DFT results

formula, symmetry, system, expt., functional, theoretical VBM–CBM gap [eV]
tetragonal AlGa2P3, "I-4m2, #119", constrained to the Ga2AlAs3 lattice, -, HSE06@PBE, 2.00
orthorhombic AlAs3GaIn, "Imm2, #44", -, -, GW (G0W0@PBE), 0.97
MoS2, -, 2D form, -, HSE06@PBE, 2.39
InAl3N4, P3m1, -, -, LDA, 1.49
cubic KOs2S6, "Fd-3m, #227", -, -, HSE06, 0.00
cubic As12LaRu4, "Im-3, #204", constrained to the LaRu4P12 lattice, "unstrained As12LaRu4 (filled skutterudite, Im-3): band gap = 0 eV (a metal, no gap)", PBE, 0.00
LiBO2, I-42d, -, LiBO2 (P21/c): optical gap = 7.56 eV (vacuum-UV transmission cutoff), PBE+D3(BJ), 7.39
rhombohedral As2NiSn, "R3m, #160", -, -, PBEsol, 0.00
orthorhombic Ba3O9Ti2Zr, "Cmmm, #65", -, -, optB88-vdW, 2.09
orthorhombic Al2SSe, "Pmn21, #31", -, -, r2SCAN+D3(BJ), 2.10
orthorhombic PbSiSn2, "Pmm2, #25", "+1.5% (001) biaxial strain, out-of-plane dimension fixed", -, PBEsol+D3(BJ), 0.00
monoclinic HgMgTe3Zn, "Pm, #6", -, -, PBEsol, 0.64
tetragonal BaO6SrZr2, "P4/mmm, #123", under uniaxial strain of +1.5% in the [100] direction, -, PBE0@PBE, 5.75
MoPtS4, P2/m, -, -, optB86b-vdW, 0.00
sudburyite (PdSb), "P63/mmc, #194", initial symmetry P63/mmc, "band gap = 0 eV (B8_1, a metal, no gap)", r2SCAN, 0.00
cubic perovskite O3PbSn, -, -, "O3PbSn (Fd-3m): band gap = 2.8 eV (powder, UV-vis diffuse reflectance)", PBEsol, 1.37